Computed values

We ran r2SCAN+SOC on the (11-20) surface of BaRhCu2 (space group R3m) (6.4 Å film) (remark: doubtful: it includes the strain energy of another functional's geometry) and found that its surface energy σ is 1.03 J m⁻².
When a nanosheet of GaVCGe is calculated with r2SCAN meta-GGA, the a-axis lattice constant is 2.884 Å, the mean distance to the closest neighbouring atom is 2.238 Å, the z_max − z_min of the atomic positions is 4.710 Å and the average distance between Ga and its 9 nearest neighbours is 2.830 Å.
We ran HSEsol on substitutional Ca on the Ba site in Ba2Au (space group No. 139) (1 of 18 replaced) and found that its density of states within about 0.4 eV of the Fermi energy is 0.748 states/eV per atom.
When a (10-10)-oriented Hf2NbC3 surface (space group No. 164) (8.4 Å thick layer) is calculated with HSE06 hybrid DFT, the E_vac − EF is 3.74 eV.
We ran SevenNet-l3i5 (machine-learned potential) on HfV2B6 (space group No. 191) and found that its ΔEf is -0.79 eV atom⁻¹.
When the (001) surface of RuCoSi2 (space group P21) (9.2 Å film) is calculated with DFT (PBEsol), the E_vac − EF is 4.59 eV.
When the neutral Pd self-interstitial in Pd3Zn2O8 (space group No. 12) (relative to the pure elements, supercell of 26 atoms) is calculated with mBEEF (remark: doubtful: it includes the strain energy of another functional's geometry), the E_f is 2.87 eV.
When InAl3AsP3 (space group Pmm2) is calculated with DFT-LDA, the formation energy referenced to the Pmm2 phases of InAl3As4 and InAl3P4 is 4.431 meV atom⁻¹.
We ran HSE06 hybrid DFT on substitutional Ge on the B site in Ba4B2N4O (space group No. 64) (1 of 8 replaced) and found that its calculated largest spacing between adjacent energy levels near the Fermi level is 1.713 eV, its calculated HOMO-LUMO gap is 1.713 eV, its total spin magnetic moment of the cell is 1 μ_B and its maximum local spin moment is 0.241 μ_B.
When substitutional Hg on the Ga site in Sc6Ga2N (space group No. 225) (1 of 8 replaced) is calculated with DFT-LDA (remark: doubtful: it includes the strain energy of another functional's geometry), the substitution energy is -0.12 eV.
We ran PBEsol+D3(BJ) on substitutional Si on the N site (3-fold site) in SrN6 (space group No. 70) (1 of 36 replaced) and found that its total spin magnetic moment of the cell is 1 μ_B and its maximum local spin moment is 0.346 μ_B.
When Ti2CoGa (space group P4/mmm) is calculated with HSE06 hybrid DFT (remark: doubtful: it includes the strain energy of another functional's geometry), the ΔEf is -0.25 eV atom⁻¹.
We ran HSEsol on a neutral C vacancy in CrNbCN (space group No. 123) (32-atom host supercell) and found that its total spin magnetic moment of the cell is 0.002 μ_B and its maximum local spin moment is 2.711 μ_B.
We ran r2SCAN meta-GGA on substitutional Co on the Sn site in stannite Cu2HgSnTe4 (1 of 4 replaced) and found that its substitution energy is 0.85 eV.
We ran HSEsol on ordered Ba0.5Sr0.5Se0.25Te0.75 (space group No. 65) (remark: doubtful: it includes the strain energy of another functional's geometry) and found that its formation energy referenced to the Cmmm phases of Ba4SeTe3 and Sr4SeTe3 is 14.82 meV atom⁻¹.
When substitutional Pb on the Al site (site 2 of 3) in ordered Ga0.5Al0.5P (space group No. 5) (1 of 9 replaced) is calculated with PET-OMat-S (machine-learned potential), the substitution energy is 2.29 eV.
We ran HSE06 hybrid DFT on the (010) surface of VNbO4 (space group Pbcn) (17.2 Å film) (remark: doubtful: it includes the strain energy of another functional's geometry) and found that its surface energy σ is 1.38 J m⁻².
We ran DFT (PBEsol) on a (11-20)-oriented SrMgAg2Zn2 surface (space group No. 164) (4.5 Å thick layer) and found that its E_vac − EF is 3.67 eV.
We ran r2SCAN meta-GGA on Rb2TeAt6 (space group No. 87) and found that its ΔEf is -1.03 eV atom⁻¹.
We ran v2-sregTM on a neutral Pt vacancy in Sr2CaPt6PdB2 (space group No. 2) (36-atom host supercell) and found that its density of states within about 0.4 eV of the Fermi energy is 0.260 states/eV per atom.
When ordered Ga0.75Al0.25P0.875Sb0.125 (space group No. 1) is calculated with BEEF-vdW, the calculated largest spacing between adjacent energy levels near the Fermi level is 0.907 eV and the calculated HOMO-LUMO gap is 0.907 eV.
We ran MS-PBEl on ordered ScTiSi0.75Ge0.25 (space group No. 107) (remark: doubtful: it includes the strain energy of another functional's geometry) and found that its formation energy referenced to the P4/nmm phases of ScTiSi and ScTiGe is 0.104 meV atom⁻¹.
Measurements on Na3BiO4 (P2/c) find a = 5.871, b = 6.696 Å (diffraction, on the paper's own axes). We ran r2SCAN meta-GGA on Na3BiO4 (space group No. 13) and found that its a-axis lattice constant is 5.828 Å, its b-axis length is 6.668 Å, its length of lattice vector c is 5.653 Å, its crystallographic density Dx is 5.494 g/cm^3, its mean distance to the closest neighbouring atom is 2.189 Å and its angle between the a and c axes of the conventional cell is 109.8 deg.
When Sr2AuZn4Ge3 (space group C222) is calculated with r2SCAN meta-GGA, the a-axis lattice constant is 6.073 Å, the b-axis length is 6.114 Å and the length of lattice vector c is 10.86 Å.
When the (10-10) surface of NiAs-type NbS (space group P63/mmc) (16.9 Å film) is calculated with HSE06 hybrid DFT (remark: doubtful: it includes the strain energy of another functional's geometry), the surface energy σ is 0.80 J m⁻².
When a neutral Rh vacancy (site 1 of 4) in MgY3Rh8 (space group No. 8) (relative to the pure elements, supercell of 36 atoms) is calculated with DFT (PBEsol), the E_f is 1.95 eV.
When a (110)-oriented beta-Ni2P2O7 surface (14.9 Å thick layer) is calculated with sX-LDA (remark: not the ground state), the electron affinity is 3.01 eV.
We ran HSEsol on a (0001)-oriented Fe2Ga3 surface (space group No. 164) (9.8 Å thick layer) and found that its magnetization M is 1.20 μB per atom.
We ran DFT (PBEsol) on a (100)-oriented La3IrAu surface (space group No. 63) (8.3 Å thick layer) and found that its density of states within about 0.2 eV of the Fermi energy is 1.024 states/eV per atom.
We ran BEEF-vdW on a (010)-oriented ordered PbSe0.5Te0.5 surface (space group No. 12) (4.4 Å thick layer) and found that its ionization energy is 4.98 eV.
We ran DFT-LDA on ordered Sn0.25Ge0.75S0.5Te0.25Se0.25 (space group No. 8) (remark: doubtful: it includes the strain energy of another functional's geometry) and found that its formation energy referenced to the R3m phases of SnGe3S2Se2 and SnGe3S2Te2 is 6.990 meV atom⁻¹.
We ran HISS on a nanosheet of WSeTe and found that its density of states within about 0.4 eV of the Fermi energy is 0.150 states/eV per atom.